First-principles data

BNiTa [Pnma, orthorhombic] by DFT-r2SCAN → formation energy -0.67 eV per atom
CdHgMg₂Se₄ [I4̄2m, tetragonal] by DFT-HSE06 → computed least direct gap 1.98 eV
BiFe₂GdO₆ [P2₁/m, monoclinic] by DFT-HSE06 → computed least direct gap 3.27 eV, computed band gap with spin-orbit coupling 3.14 eV; vs lab value: BiFe2GdO6 (alloy, Pnma): band gap = 1.8 eV (UV-vis absorption)
MgN₃Ti₂ [Immm, orthorhombic] by DFT-r2SCAN → volume 9.5 Å³ per atom